DFT (LDA) run on AlBN2 (P-4m2, #115), at 7.5 GPa finished: atomic volume = 8 Å³/atom
DFT (r2SCAN) run on NiCu (Amm2) finished: atomic volume = 11 Å³/atom
hybrid DFT (HSE06) run on InAl2NAs2 (Imm2, #44), -0.75% biaxial strain parallel to (100) finished: atomic volume = 19 Å³/atom
DFT-PBEsol run on ZrMn2 (I4/mmm, #139) finished: atomic volume = 14 Å³/atom
HISS+SOC run on D022 TaAl3 (I4/mmm), +2% biaxial strain in the (001) plane finished: atomic volume = 16 Å³/atom; vs measured: unstrained TaAl3 (I4/mmm): volume = 15.75 Å³/atom (293 K, diffraction)
PET-OMat-S (machine-learned potential) run on AgHgInSe3 (Cm, #8) finished: atomic volume = 30 Å³/atom
hybrid DFT (HSE06) run on La2AuGe (Fm-3m, #225) finished: atomic volume = 27 Å³/atom
hybrid DFT (HSE06) run on NaLiSeO4 (I-4, #82) finished: atomic volume = 15 Å³/atom
PBEsol+D3 run on Mg2HgSTe2 (Imm2, #44) finished: atomic volume = 29 Å³/atom
revTPSS run on Nb3As (Pm-3n, #223) finished: atomic volume = 17 Å³/atom; vs measured: Nb3As (P42/n): volume = 17.22 Å³/atom (diffraction)
BEEF-vdW run on TiZnAl2 (I4/mmm) finished: atomic volume = 16 Å³/atom
DFT-PBEsol run on Ba3SiS4O (R3m, #160) finished: atomic volume = 27 Å³/atom
MS1 run on RbK4AuP2 (R-3m, #166) finished: atomic volume = 31 Å³/atom
PET-OMAD-S (machine-learned potential) run on TaTi2Al4 (I4/mmm, #139) finished: atomic volume = 16 Å³/atom
DFT-PBEsol run on MoRu3Si2 (P4/mmm, #123) finished: atomic volume = 13 Å³/atom
hybrid DFT (HSE06) run on NbS (P-6m2, #187), -2% biaxial strain parallel to (10-10) finished: atomic volume = 15 Å³/atom; vs measured: unstrained NbS (P-6m2): volume = 15.55 Å³/atom (diffraction)